PET-OMAD-S (machine-learned potential) predicts that Mg2CdZnS4 (space group R3m) has a mean atomic volume of 17.6 Å³/atom.
optPBE-vdW predicts that rhombohedral Mo2GaC (space group R3m) has a mean atomic volume of 13.5 Å³/atom.
GGA-PBEsol predicts that Ni3Sn4 (space group C2/m) (at 10 GPa) has a mean atomic volume of 16.2 Å³/atom. In experiments on Ni3Sn4 (C2/m) at ambient pressure, the volume is 17.86 Å³/atom (diffraction).
r2SCAN+D3(BJ) predicts that monoclinic gallium monoselenide (space group C2/m) has a mean atomic volume of 24.7 Å³/atom. Experimentally, GaSe (P63/mmc) has a volume of 24.24 Å³/atom (diffraction).
r2SCAN meta-GGA gives Ti6PdIn (space group Pm-3) a mean atomic volume of 16.9 Å³/atom.
PET-OMat-S (machine-learned potential) predicts that orthorhombic MgZn2Ge3 (space group Cmmm) (remark: doubtful: it relaxed to a cell whose proportions differ from the given one's by over 8%) has a mean atomic volume of 18.4 Å³/atom.
GGA-PBEsol gives chalcopyrite magnesium silicon nitride (at 10 GPa) a mean atomic volume of 10.1 Å³/atom.
GGA-PBEsol gives ScAgZnAl (space group F-43m) (+2% biaxial strain in the (001) plane) a mean atomic volume of 16.8 Å³/atom.
r2SCAN+SOC gives LT-zirconium(IV) molybdate (-1% uniaxial strain along [001]) (remark: doubtful: the cell isn't fully relaxed) a mean atomic volume of 18.1 Å³/atom. Measurements on unstrained ZrMo2O8 (Pmn21) find a volume of 17.87 Å³/atom (diffraction).
GGA-PBEsol predicts that rhombohedral Sn2Pb3S3Se2 (space group R-3m) has a mean atomic volume of 25.9 Å³/atom.
GGA-PBEsol predicts that La2GaCu3O6 (space group C2/m) (remark: doubtful: it relaxed to a cell whose proportions differ from the given one's by over 8%) has a mean atomic volume of 15.2 Å³/atom.
PET-OMat-S (machine-learned potential) predicts that tetragonal AuAg2Zn (space group P4/mmm) has a mean atomic volume of 17.0 Å³/atom.
rigid-ion Morse (force field) predicts that rutile tin(IV) oxide (+3.6% uniaxial strain along [001]) has a mean atomic volume of 12.2 Å³/atom. Measurements on unstrained SnO2 (P42/mnm) find a volume of 11.92 Å³/atom (diffraction).
DFT-LDA gives orthorhombic Si3C (space group Imm2) a mean atomic volume of 14.4 Å³/atom.
SOGGA11 predicts that AlHfIr2 (space group Fm-3m) has a mean atomic volume of 15.9 Å³/atom.
HSE12 predicts that CdSnAsSb (space group R3m) (+1.5% uniaxial strain along [0001]) has a mean atomic volume of 31.8 Å³/atom.
r2SCAN+SOC gives 312 MAX phase Ti3C2Ge (+0.8% biaxial strain in the (0001) plane) a mean atomic volume of 12.4 Å³/atom.
TM predicts that trigonal GaAlBAs3 (space group P3m1) (at 10 GPa) has a mean atomic volume of 17.7 Å³/atom.
GGA-PBEsol gives Zr2Se (space group Cmcm) a mean atomic volume of 21.1 Å³/atom. In experiments on Zr2Se (Pnnm), the volume is 19.91 Å³/atom (diffraction).
OFR2 gives trigonal BaLa2Se3 (space group P-3m1) a mean atomic volume of 29.6 Å³/atom.
PET-OMAD-S (machine-learned potential) predicts that HgSbAs (space group P3m1) has a mean atomic volume of 25.0 Å³/atom.
optB88-vdW predicts that cubic TiCu2Al (space group Fm-3m) has a mean atomic volume of 13.8 Å³/atom. In the lab, it shows a volume of 13.66 Å³/atom (diffraction).
SevenNet-l3i5 (machine-learned potential) gives Mg2PbSiAs4 (space group I-4) a mean atomic volume of 27.1 Å³/atom.
HSE12s predicts that tetragonal MoRu2IrAl2 (space group I4mm) has a mean atomic volume of 13.4 Å³/atom.
MS1 predicts that thortveitite-type scandium digermanate (space group C2/m) has a mean atomic volume of 12.7 Å³/atom.
PET-OMAD-S (machine-learned potential) gives Ge4S3Te (space group R3m) a mean atomic volume of 23.3 Å³/atom.
r2SCAN meta-GGA predicts that cubic cobalt monoaluminide (space group P2_13) has a mean atomic volume of 11.8 Å³/atom.
AM05 gives rock-salt burnt lime a mean atomic volume of 13.7 Å³/atom. Experimentally, CaO (Fm-3m) has a volume of 13.91 Å³/atom (diffraction).
SevenNet-0 (machine-learned potential) gives CrGa4 (space group Im-3m) a mean atomic volume of 18.2 Å³/atom.
r2SCAN meta-GGA predicts that ferroelectric LiNbO3 (space group R3c) (+0.5% biaxial strain in the (11-20) plane) has a mean atomic volume of 10.7 Å³/atom. In experiments on unstrained LiNbO3 (R3c), the volume is 10.62 Å³/atom (293 K, diffraction).
WC gives orthorhombic zinc metavanadate (space group Amm2) (-1% biaxial strain in the (001) plane) a mean atomic volume of 14.7 Å³/atom. Measurements on unstrained ZnV2O6 (C2) find a volume of 11.07 Å³/atom (diffraction).
MACE-MPA-0 (machine-learned potential) gives orthorhombic Hf2Mo (space group Cmcm) a mean atomic volume of 19.8 Å³/atom.